- chalcopyrite MgSnAs$_2$ (I$\bar{4}$2d): r2SCAN meta-GGA G$_{VRH}$ 25.23 GPa, aggregate Young's modulus Y (VRH) 65.46 GPa, elastic stiffness constant C$_{11}$ 75.68 GPa, elastic stiffness constant C$_{12}$ 42.24 GPa, elastic stiffness constant C$_{13}$ 43.74 GPa, elastic stiffness constant C$_{33}$ 74.01 GPa
- Ni$_2$GeO$_6$ (C2/m): rVV10 hole effective mass (harmonic mean over directions) 2.466 m0, G$_{VRH}$ 45.37 GPa, aggregate Young's modulus Y (VRH) 114.2 GPa, isotropic Poisson ratio (VRH) 0.259
- MgPdO3 (P6322): DD-PBE0 calculated minimum direct energy gap 3.163 eV
- Zn4STe3 (R3m): r2SCAN+rVV10 calculated energy band gap 0.88 eV
- CaNbP (P4/nmm): PET-MAD-S 1.6 (machine-learned potential) lowest q = 0 optical phonon frequency ν$_{opt}$ (minus sign if imaginary) 165.9 cm^-1
- ZnScSe$_2$ (P4/mmm): DFT (PBEsol) electronic density of states near the Fermi level (within about 0.2 eV) 0.411 states/eV per atom, Fermi velocity averaged over the Fermi surface 6.415 10⁵ m/s, G$_{VRH}$ 31.84 GPa, aggregate Young's modulus Y (VRH) 84.27 GPa, elastic stiffness constant C$_{11}$ 138.5 GPa, elastic stiffness constant C$_{12}$ 61.13 GPa
- Ag2Ga2SeSTe2 (C2), -0.5% biaxial strain in the (001) plane: DFT-LDA calculated minimum direct energy gap 0.461 eV
- CaMgAsI (R$\bar{3}$m): mBEEF electron effective mass 0.46 m0
- Zr$_2$NbCo$_2$ (Immm), (001) in-plane biaxial strain of +3.6%: rVV10 electronic density of states near the Fermi level (within about 0.2 eV) 0.905 states/eV per atom
- NbCo$_4$Ag (F$\bar{4}$3m): PET-OMat-S (machine-learned potential) G$_{VRH}$ 71.04 GPa, aggregate Young's modulus Y (VRH) 187.0 GPa, elastic stiffness constant C$_{11}$ 249.2 GPa, elastic stiffness constant C$_{12}$ 129.8 GPa, elastic stiffness constant C$_{44}$ 79.79 GPa, isotropic Poisson ratio (VRH) 0.316
- Mo$_2$GaC MAX phase, (0001) in-plane biaxial strain of -1%: r2SCAN meta-GGA V/N 13.1 Å3/atom
- CdY$_2$Ag (P4/mmm): PET-MAD-S 1.6 (machine-learned potential) B$_0$ 64 GPa
- Sr$_2$MnO$_2$Cl$_2$ (I4/mmm), [001] axis strained uniaxially by -0.8%: HSE06 hybrid DFT calculated energy band gap 1.45 eV
- Na$_3$Sr$_2$CaAsSb$_2$ (Amm2): r2SCAN+SOC electron effective mass 0.26 m0
- LaRh2PtB (P4/mmm): DFT (PBEsol) V/N 15.5 Å3/atom
- BaCdCu (P$\bar{6}$m2): DFT (PBEsol) V/N 27.9 Å3/atom
- hexagonal CrSi$_2$, +4.5% strain along [11$\bar{2}$0], no Poisson relaxation: DFT (PBEsol) (remark: without LO-TO splitting) highest Γ-point phonon frequency 469 cm^-1 [observed: unstrained CrSi2 (P6422): highest zone-centre phonon = 456 cm⁻¹ (single crystal, 295 K, circularly polarised Raman)]
- SrSnTeO$_6$ (P312): DFT (PBEsol) calculated energy band gap 2.74 eV
- Ru$_2$Si (Fm$\bar{3}$m), under 4 GPa: HSE06 hybrid DFT calculated energy band gap 0.00 eV
- Pd$_3$Nb$_2$O$_8$ (P$\bar{1}$): HSE06 hybrid DFT calculated minimum direct energy gap 2.305 eV
- SnSi$_4$Ge$_2$C (Cm): r2SCAN meta-GGA lowest q = 0 optical phonon frequency ν$_{opt}$ (minus sign if imaginary) 41.57 cm^-1
- Pd$_2$Zn$_3$ (R$\bar{3}$m): vdW-DF-C09 V/N 13.7 Å3/atom
- Y$_2$CuAgSn (Amm2): vdW-DF3-opt2 heat of formation -0.50 eV/atom
- Ba$_2$CN$_2$Br$_2$ (C2/m): r2SCAN+D4 calculated energy band gap 4.35 eV
- AgCNTe (Pnnm): HSE06 hybrid DFT mass density 3.917 g/cm3, mean nearest-neighbor separation 1.654 Å, lattice parameter a 7.857 Å, cell length b 11.95 Å, c-axis lattice parameter 4.723 Å, average distance from the Te site to the atoms in its nearest-neighbour shell 2.037 Å
- LiNiBr$_4$ (I$\bar{4}$): r2SCAN meta-GGA (remark: not the ground state) heat of formation -0.92 eV/atom
- InAl$_4$P$_5$ (R3m): DFT (PBEsol) heat of formation -0.48 eV/atom
- LaCuO$_2$ (P6$_3$/mmc): AM05 electron effective mass 0.85 m0
- Mo$_3$Ta$_2$NbC$_6$ (P$\bar{3}$m1): PET-OMAD-S (machine-learned potential) heat of formation -0.29 eV/atom
- In2GaAsSb2 (P3m1): MACE-MPA-0 (machine-learned potential) lowest q = 0 optical phonon frequency ν$_{opt}$ (minus sign if imaginary) 23.62 cm^-1
- Rb$_2$CdCl$_2$Br$_2$ (I4/mmm): r2SCAN meta-GGA lattice parameter a 5.249 Å, c-axis lattice parameter 16.96 Å, mass density 3.652 g/cm3, mean nearest-neighbor separation 2.894 Å
- SnI4 (P-43m): LDA+SOC calculated minimum direct energy gap 1.069 eV [observed: SnI4 (Pa-3): optical gap = 2.6 eV (film, UV-vis absorption)]